Simulation summary

According to MS-B86bl, AgAsMgO4 [No. 63] (remark: doubtful) has a hole mass (harmonic mean over directions) of 2.321 m_e. At the r2SCAN+rVV10 level, GeSeSnTe [No. 11] (under uniaxial strain of -1% in the [010] direction) shows a volume of 28.1 Å³ per atom. According to PBEsol on HSE06 bands + SOC, beta-BeO ((001) biaxial strain, ε = +2.4%) has an electron mobility at 300 K (mean over directions) of 408.7 cm²/(V s), an electron mobility at 300 K (in the strained plane, on average) of 397.4 cm²/(V s) and an electron mobility at 300 K (normal to the strained plane) of 431.2 cm²/(V s). According to DFT-r2SCAN, CdHgMgTe4Zn [No. 8] ((010) biaxial strain, ε = -3%) (remark: without LO-TO splitting) has a highest zone-center phonon frequency of 259 cm⁻¹. According to r2SCAN+D3(BJ), GaSbSe4 [No. 112] has a volume of 31.3 Å³ per atom. According to vdW-DF-cx, tetragonal zircon BiO4V (remark: without LO-TO splitting) has a highest zone-center phonon frequency of 858 cm⁻¹. When it is measured, the highest zone-centre phonon is 858 cm⁻¹ (Raman). At the DFT-PBEsol level, CsAuTe [Cmcm] shows a static dielectric constant of 8.7. According to DFT-r2SCAN, InIrPd [No. 12] has a density of 14.14 g/cm³, a mean distance to the nearest neighbour of 2.758 Å, a lattice constant a of 8.640 Å, a lattice constant b of 4.089 Å, a lattice constant c of 5.653 Å and a β of the conventional cell of 103.5 °. According to MACE-MPA-0 (machine-learned potential), AsOSc2 [No. 166] has a volume of 15.8 Å³ per atom. According to DFT-PBEsol, WRu2Zn [Fm-3m] has a lowest optical phonon at the zone centre (negative if imaginary) of 137.5 cm⁻¹. According to DD-r2SCANH, chalcopyrite AgAlSe2 [No. 122] has a calculated band gap of 2.60 eV. When AgAlSe2 (I-42d) is measured, the band gap is 2.55 eV. At the DFT-r2SCAN level, CV2 [No. 164] (uniaxial [11-20] strain of +2.4%, laterally clamped) shows a density of states within about 0.2 eV of the Fermi level of 0.431 states/eV per atom, a mean Fermi velocity of 2.314 10⁵ m/s, an energy relative to the unstrained cell of 8.675 meV/atom and a uniaxial stress, positive in tension of 10.43 GPa.